Simulation summary

β-zirconium diiodide by r²SCAN+rVV10 -> ρ_calc 5.94 g cm⁻³, cohesive energy (E_coh) 4.01 eV atom⁻¹
Pd-Bi compound Pd5Bi4 [Pmm2] by DFT (r2SCAN) -> bulk modulus K 104 GPa
Mn4FeGeSb2 [C2221] by DFT (r2SCAN) -> atomic volume 17.1 Å³ per atom
radium barium bromide Ra2BaBr6 [I4/mmm] by r²SCAN+rVV10 -> formation energy per atom -2.50 eV atom⁻¹
chromium osmium phosphide CrOsP [Pnma] by DFT (r2SCAN) -> ρ_calc 11.14 g cm⁻³, decomposition energy ΔEd (compound minus competing phases) -60 meV per atom, cohesive energy (E_coh) 5.44 eV atom⁻¹
calcium zirconium oxide Ca2ZrO4 [Cmc2_1] by DFT (r2SCAN) -> magnetic moment per atom 0.00 Bohr magnetons per atom
Mn3Al8O18 [P-1] by r²SCAN+U (remark: the magnetic order is undecided) -> maximum magnetic moment on an individual atom 2.62 μ_B, saturation magnetization 0.40 T
KNb(AsO4)2 [C2/m] by r²SCAN+rVV10 -> shear modulus G 27 GPa, tensile modulus 65 GPa
Ac4Te5S [P2_1/m] by hybrid DFT (HSE06) -> computed band gap 1.09 eV
La-Cu-In compound LaCuIn [P-62m] by DFT (r2SCAN) -> ρ_calc 7.47 g cm⁻³, cohesive energy (E_coh) 3.87 eV atom⁻¹, DOS at the Fermi level 0.55 per eV per atom
lithium cadmium rhenium nitride LiCdRe3N6 [R3] by DFT (PBE) -> atomic volume 11.3 Å³ per atom
PbBiO2Cl [Cmcm] by HSE06+D3 -> computed smallest direct gap 3.00 eV, ρ_calc 8.57 g cm⁻³, decomposition energy ΔEd (compound minus competing phases) -72 meV per atom; vs measured: optical gap = 2.45 eV (at an unstated temperature, by diffuse reflectance, on a powder), density = 8.24 g/cm³ (perite, X-ray cell)
zirconia [Cmcm] by DFT (PBE) -> formation energy per atom -3.29 eV atom⁻¹; vs measured: ZrO2 (phase not stated): formation enthalpy = -258.2 kcal/mol (298 K)
KMg2Cd2P3 [R-3m] by r²SCAN+rVV10 -> ρ_calc 3.59 g cm⁻³, cohesive energy (E_coh) 2.79 eV atom⁻¹
SrCuSn2 [Cmcm] by DFT (PBE) -> formation energy per atom -0.42 eV atom⁻¹
CsYCd3S5 [R3m] by DFT (r2SCAN) -> atomic volume 26.9 Å³ per atom